First-principles data

hexagonal RbBeAs (space group No. 194) was studied in r²SCAN, where its formation energy equals -0.49 eV/atom.
Within LDA, trigonal Ga2B2N3Sb (space group No. 156) is found to have a density of states within about 0.2 eV of the Fermi level of 0.180 states/eV per atom.
tetragonal BaTiO3 (uniaxially strained by +2.4% along [110], zero transverse strain) was studied in GW (G0W0@PBE), where its computed band gap equals 3.24 eV. In the lab, BaTiO3 (P4mm) shows a band gap of 3.3 eV (n-type).
Within GGA-PBEsol, orthorhombic Al8N7As (space group No. 42) is found to have a computed smallest direct gap of 0.823 eV.
Ta2Nb2Ru5Co (space group Cm) (Cm order with 80% unlike pairs) was studied in HSE06, where its computed band gap equals 0.00 eV.
TiMoCo3Ga3 (space group P-4m2) was studied in TM, where its density of states within about 0.2 eV of the Fermi level equals 0.645 states/eV per atom.
WCoGe (space group Pnma) was studied in vdW-DF3-opt1, where its computed band gap equals 0.00 eV.
Within HSE06, BaAg2GeS3Se (space group P21) (-2% biaxial strain in the (100) plane) is found to have a volume of 24.6 Å³/atom.
Within MACE-MPA-0 (machine-learned potential), trigonal Sn3NbS3Se5 (space group No. 156) (remark: doubtful: it includes the strain energy of another functional's geometry) is found to have a formation energy of -0.45 eV/atom.
LaNiO3 (space group R-3c) (+2.4% uniaxial strain along [1-100]) was studied in optB88-vdW (remark: doubtful: the differences between the cells may be largely numerical noise or rounding), where its density of states within about 0.2 eV of the Fermi level equals 0.317 states/eV per atom.
Within r²SCAN, tetragonal CoIr3 (space group No. 139) (remark: doubtful) is found to have an orbital moment of the most magnetic element of 0.038 μB.
gamma''-NbNi3 (space group No. 139) ((001) biaxial strain, ε_∥ = +1.5%, ε_⊥ = 0) was studied in TM, where its density of states within about 0.2 eV of the Fermi level equals 0.439 states/eV per atom and its mean Fermi velocity equals 3.874 10⁵ m/s.
Within PET-MAD-S 1.6 (machine-learned potential), tetragonal Cs2PbCl5Br (space group No. 107) is found to have a shear modulus (Hill average) of 7.39 GPa, a Young's modulus (Hill average) of 18.35 GPa, an elastic constant C11 of 21.98 GPa, an elastic constant C12 of 6.92 GPa, an elastic constant C13 of 7.84 GPa and an elastic constant C33 of 17.48 GPa.
Na3BrI2 (space group P1) (P1 order with 50% unlike pairs) was studied in GGA-PBEsol, where its electron effective mass equals 0.37 m_e.
cubic ZrB12 (space group No. 225) (+1.2% isotropic strain within the (111) plane) was studied in HSE06, where its volume equals 7.9 Å³/atom. Measurements on unstrained ZrB12 (Fm-3m) find a volume of 7.82 Å³/atom (293 K, diffraction).
tetragonal La3YIn4 (space group No. 123) was studied in r²SCAN, where its volume equals 29.8 Å³/atom.